First-principles data

When hexagonal La3Pd2Tl3 in P-62m, no. 189 is calculated with r2SCAN+rVV10, the volume per atom is 26.5 A^3/atom.
We ran DFT-r2SCAN on Ni3Pt4Sn in I4/mmm and found that its volume per atom is 14.2 A^3/atom.
We ran r2SCAN+U on monoclinic Cu15Mg8NiO32 in C2/m, no. 12 and found that its volume per atom is 11.0 A^3/atom.
When TiWTc2 in Fm-3m is calculated with MS2, the volume per atom is 14.8 A^3/atom.
When Ag2InGaS4 in I-4 is calculated with DFT-r2SCAN, the volume per atom is 23.1 A^3/atom.
We ran r2SCAN+rVV10 on rhombohedral LaAgO3 in R-3c, no. 167 and found that its volume per atom is 13.3 A^3/atom.
We ran DFT-r2SCAN on Zr2Ni3P3 in Pnma and found that its volume per atom is 13.9 A^3/atom.
When orthorhombic ScZr4N5 in Immm, no. 71 is calculated with DFT-r2SCAN, the volume per atom is 11.9 A^3/atom.
When monoclinic AuGeAs in C2, no. 5 is calculated with DFT-r2SCAN, the volume per atom is 21.8 A^3/atom.
When Ca3Si2O6(OH)2·2H2O in Cc is calculated with DFT-r2SCAN, the volume per atom is 10.2 A^3/atom. Experimentally, Ca3Si2O6(OH)2·2H2O (Cc) has a volume of 10.23 Å³/atom (diffraction).
We ran DFT-HSE06 on tetragonal CuCd2GaS4 in I-42m, no. 121 and found that its volume per atom is 22.1 A^3/atom.
When trigonal Li2BrCl in P3m1, no. 156 is calculated with DFT-r2SCAN, the volume per atom is 22.7 A^3/atom.
When FeSn2 in I4/mcm is calculated with BEEF-vdW, the volume per atom is 19.6 A^3/atom. As measured, it has a volume of 18.97 Å³/atom (diffraction).
When cubic Ca7MgF16 in F-43m, no. 216 (treated as non-magnetic) is calculated with PBE0, the volume per atom is 13.4 A^3/atom.
When zinc-blende MgO is calculated with r2SCAN+rVV10, the volume per atom is 11.8 A^3/atom. When MgO (Fm-3m) is measured, the volume is 9.31 Å³/atom (296 K, diffraction).
We ran r2SCANh on rhombohedral La3BiO6 in R-3, no. 148 and found that its volume per atom is 18.0 A^3/atom.
When hexagonal ErPdZn in P-62m, no. 189 is calculated with DFT-r2SCAN, the volume per atom is 18.9 A^3/atom.
When tetragonal LiSr2Pt4Si3 in P-4m2, no. 115 is calculated with DFT-r2SCAN, the volume per atom is 18.3 A^3/atom.
We ran DFT-r2SCAN on tetragonal BaC2 in I4/mmm and found that its volume per atom is 23.1 A^3/atom.
When Mg2C3 in C2/m is calculated with DFT-r2SCAN, the volume per atom is 10.8 A^3/atom.
We ran r2SCAN+rVV10 on cubic Ti(CO3)2 in Pa-3, no. 205 and found that its volume per atom is 11.6 A^3/atom.
When La4Si2I in R-3m (no spin) is calculated with r2SCAN+rVV10, the volume per atom is 34.9 A^3/atom.
When tetragonal BaAu3Ge in I4mm, no. 107 is calculated with DFT-r2SCAN, the volume per atom is 23.5 A^3/atom.
We ran DFT-r2SCAN on triclinic Ca13Ir2 in P-1, no. 2 and found that its volume per atom is 38.3 A^3/atom.
We ran DFT-r2SCAN on tetragonal Ca27(SO)(O2)26 in I4mm, no. 107 and found that its volume per atom is 12.4 A^3/atom.
When triclinic Cu24P8OSe16S15 in P1, no. 1 is calculated with r2SCANh, the volume per atom is 18.7 A^3/atom.
We ran DFT-r2SCAN on orthorhombic CuPtAsS2 in Cmc21, no. 36 and found that its volume per atom is 17.5 A^3/atom. In the lab, it shows a volume of 17.45 Å³/atom (diffraction).
We ran r2SCAN+rVV10 on orthorhombic BaAu2As4 in Fddd, no. 70 and found that its volume per atom is 24.9 A^3/atom.
We ran DFT-r2SCAN on trigonal TlGa32Al15O72 in P3, no. 143 and found that its volume per atom is 9.4 A^3/atom.
When cubic Li2ZnGe in F-43m, no. 216 is calculated with r2SCAN+rVV10, the volume per atom is 14.0 A^3/atom. Experimentally, it has a volume of 14.28 Å³/atom (diffraction).
When tetragonal MgInAlTe4 in I-4, no. 82 is calculated with DFT-HSE06, the volume per atom is 34.2 A^3/atom.
We ran DFT-r2SCAN on cubic CsNbN2 in Fd-3m, no. 227 and found that its volume per atom is 22.0 A^3/atom.